Simulation summary

- orthorhombic YScGaN3 (Pmmm, no. 47): PET-MAD-S 1.6+D3(BJ) (machine-learned potential) (remark: without LO-TO splitting) top optical phonon 687 cm⁻¹
- hexagonal BN (P-6m2, no. 187), -1.5% uniaxial strain along [11-20]: GFN1-xTB (tight binding) (remark: without LO-TO splitting) top optical phonon 1297 cm⁻¹ [experimental value: unstrained BN (hexagonal layered (h-BN), P63/mmc): highest zone-centre phonon = 1365 cm⁻¹ (powder, Raman spectroscopy)]
- tetragonal NaGaS2 (I4/mcm, no. 140): GGA-PBEsol (remark: without LO-TO splitting) top optical phonon 398 cm⁻¹
- cubic Ba3PbS4 (Pm-3m, no. 221): GGA-PBEsol (remark: without LO-TO splitting) top optical phonon 195 cm⁻¹
- chalcopyrite AgGaS2 (I-42d): PET-OMAD-S (machine-learned potential) (remark: without LO-TO splitting) top optical phonon 349 cm⁻¹ [experimental value: highest zone-centre phonon = 368 cm⁻¹ (a transverse E mode)]
- VHfNbO6 (Cm): PET-OMat-S (machine-learned potential) (remark: without LO-TO splitting) top optical phonon 773 cm⁻¹
- trigonal YGa2N3 (P-3m1, no. 164): GGA-PBE (remark: without LO-TO splitting) top optical phonon 597 cm⁻¹
- tetragonal AgBeP (P4/nmm, no. 129): GGA-PBE (remark: without LO-TO splitting) top optical phonon 542 cm⁻¹
- TaNb2C3 (Amm2): PET-OMat-S (machine-learned potential) (remark: without LO-TO splitting) top optical phonon 515 cm⁻¹
- wurtzite AlN (P63mc, no. 186), +1% uniaxial strain along [0001]: GGA-PBEsol (remark: without LO-TO splitting) top optical phonon 699 cm⁻¹ [experimental value: AlN (F-43m): highest zone-centre phonon = 646 cm⁻¹ (film, infrared spectroscopic ellipsometry)]
- trigonal ordered MoSe0.5Te1.5 (P3m1, no. 156), +2% uniaxial strain along [11-20]: LDA (remark: without LO-TO splitting) top optical phonon 315 cm⁻¹
- orthorhombic AuCoSn8 (C222, no. 21): PET-OMat-S (machine-learned potential) (remark: without LO-TO splitting) top optical phonon 183 cm⁻¹
- high-temperature tetragonal NbPO5, -3% biaxial strain in the (001) plane: RPBE (remark: without LO-TO splitting) top optical phonon 1186 cm⁻¹
- orthorhombic TaW (Cmmm, no. 65), +1.5% uniaxial strain along [100]: EAM (force field) (remark: without LO-TO splitting) top optical phonon 197 cm⁻¹
- trigonal PdCo2 (P-3m1, no. 164): GGA-PBEsol (remark: without LO-TO splitting) top optical phonon 298 cm⁻¹
- Pb2SeTe (P-4m2): GGA-PBE (remark: without LO-TO splitting) top optical phonon 117 cm⁻¹
- tetragonal Na2Zn (I4/mcm, no. 140): LDA (remark: doubtful: it relaxed to a cell whose proportions differ from the given one's by over 8%; without LO-TO splitting) top optical phonon 263 cm⁻¹
- HfTaC2 (P4/mmm): GGA-PBEsol (remark: without LO-TO splitting) top optical phonon 638 cm⁻¹
- monoclinic ordered CdS0.75Se0.25 (Pm, no. 6): r²SCAN (remark: without LO-TO splitting) top optical phonon 291 cm⁻¹
- hexagonal ZrSiC2 (P63mc, no. 186): PET-OMat-S (machine-learned potential) (remark: without LO-TO splitting) top optical phonon 809 cm⁻¹
- half-Heusler YNiBi: GGA-PBE (remark: without LO-TO splitting) top optical phonon 176 cm⁻¹
- quartz (SiO2) (P3121, no. 152), at 5 GPa: GGA-PBE (remark: without LO-TO splitting) top optical phonon 1119 cm⁻¹ [experimental value: SiO2 (P3221) at ambient pressure: highest zone-centre phonon = 1157 cm⁻¹ (1.5 K, infrared reflectivity fit)]
- tetragonal ZnSn (I-4m2, no. 119): PET-MAD-S 1.6 (machine-learned potential) (remark: without LO-TO splitting) top optical phonon 156 cm⁻¹
- WC-type NbN (P-6m2, no. 187), +0.75% biaxial strain in the (0001) plane: SevenNet-0 (machine-learned potential) (remark: without LO-TO splitting) top optical phonon 570 cm⁻¹